Within r2SCAN, Sr4MgAg in No. 123 is found to have a volume of 40.4 Å³ per atom.
Within r2SCAN, BaCdTe2 in No. 119 is found to have a volume of 36.3 Å³ per atom.
Within spline MEAM (force field), Si in No. 12 (uniaxially strained by +2% along [100]) is found to have a volume of 20.5 Å³ per atom. As measured, unstrained Si (Fd-3m) has a volume of 20.02 Å³/atom (diffraction).
NiAuIn2 in No. 164 was studied in BEEF-vdW, where its volume equals 21.1 Å³ per atom.
Within vdW-DF2, RbMg4Sb3 in No. 123 (external pressure of 8 GPa) is found to have a volume of 26.7 Å³ per atom.
CoGe2 in P-62m was studied in r2SCAN, where its volume equals 14.1 Å³ per atom.
Within LDA, HgLaScCd in No. 216 is found to have a volume of 24.3 Å³ per atom.
Within r2SCAN, Y3InS6 in No. 146 is found to have a volume of 24.6 Å³ per atom.
Within MACE-MPA-0+D3(BJ) (machine-learned potential), mohite (Cu2SnS3) (uniaxially strained by +0.5% along [001]) is found to have a volume of 19.5 Å³ per atom. In experiments on unstrained Cu2SnS3 (Cc), the volume is 20.06 Å³/atom (293 K, diffraction).
Within rVV10, ScInS3 in No. 11 is found to have a volume of 25.1 Å³ per atom.
Within PET-OMAD-S (machine-learned potential), rocksalt InSe ((001) plane strained biaxially by +0.75%) is found to have a volume of 24.7 Å³ per atom.
Within PBEsol, Sr2SH2 in No. 139 is found to have a volume of 18.2 Å³ per atom.
Within r2SCAN+rVV10, Pb2CdSnSe4 in No. 166 is found to have a volume of 26.8 Å³ per atom.
CsRbMg3SiAs4 in No. 3 was studied in PET-OMat-S (machine-learned potential), where its volume equals 28.7 Å³ per atom.
Within LDA, Pb2Hg2S3Se in No. 166 is found to have a volume of 22.6 Å³ per atom.
SrZnO2 in No. 166 was studied in LDA, where its volume equals 17.8 Å³ per atom. In the lab, SrZnO2 (Pnma) shows a volume of 13.90 Å³/atom (diffraction).